DFT results

At the optB88-vdW level, CoPd₂Pt in #10 (on the lattice of CoPd2Ni) shows a density of states within about 0.2 eV of the Fermi level of 1.225 states/eV per atom, a mean Fermi velocity of 3.064 10⁵ m/s, a spin polarisation near the Fermi level of -51.47 % and a largest spin moment on one atom of 1.884 μB.
At the LDA level, AsSI in #62 (+1% biaxial strain in the (001) plane) shows a calculated smallest direct gap of 1.438 eV.
At the PBE level, LiAg₃Cl₄ in #12 (-1.5% biaxial strain in the (001) plane) shows an energy relative to the unstrained cell of 1.462 meV/atom and a mean in-plane stress, positive in tension of -0.577 GPa.
At the r²SCAN level, Pb₂NbZrO₆ in #123 shows a volume of 13.9 Å³ per atom.
According to PBE+SOC, marcasite-type RuAs2 in Pnnm (-0.75% uniaxial strain along [010]) (remark: doubtful) has a hole mass (harmonic mean over directions) of 0.185 m_e.
At the PBE level, SrPbTi₂O₆ in #25 (at 16 GPa) (remark: doubtful) shows an electron effective mass of 0.62 electron masses.
According to PBE+U, Tl₂FeGaF₇ in #74 has a formation energy of -2.54 eV per atom.
At the SevenNet-0+D3(BJ) (machine-learned potential) level, Sc₃InO₆ in #7 shows a lowest optical phonon at the zone centre (negative if imaginary) of 102.5 cm⁻¹.
According to vdW-DF-C09, ScGaAs₂ in #156 (at 4 GPa) has a volume of 24.2 Å³ per atom.
At the PBEsol level, MgSnN2 in P3m1 shows a bulk modulus of 122 GPa.
At the PBE level, HfZr₄O₁₀ in #87 shows a formation energy of -3.35 eV per atom.
At the r2SCAN+rVV10 level, Sc₂GaAlO₆ in #8 (on the lattice of In2GaAlO6) (remark: doubtful) shows a hole mass (harmonic mean over directions) of 2.439 m_e.
According to MACE-MPA-0 (machine-learned potential), CdZn₅O₆ in #8 has a volume of 13.1 Å³ per atom.
According to rev-vdW-DF2, rosiaite (PbSb₂O₆) (+0.8% biaxial strain in the (10-10) plane) has a hole mass (harmonic mean over directions) of 0.705 m_e, an energy relative to the unstrained cell of 0.873 meV/atom and a mean in-plane stress, positive in tension of 1.134 GPa.
According to LDA, Ba2ScGaO4F2 in I4/mmm (-1% biaxial strain in the (110) plane) has a lattice constant a of 5.631 Å, a lattice constant c of 8.136 Å, a density of 6.327 g/cm³, a mean distance to the nearest neighbour of 2.139 Å and a strain normal to the (110) plane of 0.793 %.
At the PBE+D3(BJ) level, Al₄AsP₃ in #215 shows a calculated band gap of 1.29 eV.
At the r²SCAN level, Ti₃Co₃Ge₂Si in #174 (+2.4% uniaxial strain along [1-100]) shows a mean transverse strain of -0.685 %.
According to MACE-MPA-0+D3(BJ) (machine-learned potential), MgCd₂ZnS₄ in #156 has a formation energy of -0.91 eV per atom.
At the PBE level, Ru₂CoNiAl₄ in #166 (+1.2% uniaxial strain along [0001]) shows a mean transverse strain of -0.280 %.
At the vdW-DF level, cubic ZrN (+1.5% biaxial strain in the (110) plane) shows a density of states within about 0.2 eV of the Fermi level of 0.358 states/eV per atom, a mean Fermi velocity of 9.496 10⁵ m/s, an energy relative to the unstrained cell of 7.664 meV/atom and a mean in-plane stress, positive in tension of 6.354 GPa.
At the PBEsol level, RbH₂PO₃Te in #8 shows a bulk modulus of 20 GPa.
At the PET-OMat-S (machine-learned potential) level, LiAuAgAl in #216 shows a volume of 16.2 Å³ per atom.
As measured, Zn (P63/mmc) has a volume of 15.21 Å³/atom (diffraction). At the PBE+D3 level, Zn in #191 shows a volume of 14.7 Å³ per atom.
According to rev-vdW-DF2, a free-standing 2D crystal of SnGeSeTe (-1.6% uniaxial strain along a shortest lattice vector) (remark: doubtful) has an ionization energy of 4.09 eV.
At the PBE level, Mg₆As₃Bi in #166 (+1.5% biaxial strain in the (0001) plane) shows a density of states within about 0.2 eV of the Fermi level of 0.256 states/eV per atom.
At the rigid-ion Morse (force field) level, ZrGeSi₂O₈ in #12 (at 4 GPa) shows a volume of 9.5 Å³ per atom.
When SrSnO3 (orthorhombic perovskite, Pnma) at ambient pressure is measured, the band gap is 4.27 eV (indirect). At the optB88-vdW level, SrSnO₃ in #221 (at 20 GPa) shows a calculated band gap of 2.50 eV.
At the PW91 level, TaAs2 in C2/m (-0.8% biaxial strain in the (010) plane) shows an energy relative to the unstrained cell of 2.314 meV/atom and a mean in-plane stress, positive in tension of -2.511 GPa.
At the HSE06@PBE level, HgZnS₂ in #8 (-0.8% biaxial strain in the (001) plane) shows a calculated smallest direct gap of 1.457 eV.
At the mBJ level, Mg₂ZnO₃ in #187 (+1% biaxial strain in the (0001) plane) shows an electron effective mass of 0.44 electron masses.
According to PBEsol, Ni₂Ge in #194 (at 4.5 GPa) has a volume of 11.2 Å³ per atom.
According to PET-OMat-S (machine-learned potential), AlGaZnO₄ in #160 (-1.5% uniaxial strain along [11-20]) has an energy relative to the unstrained cell of 1.002 meV/atom and a uniaxial stress, positive in tension of -2.018 GPa.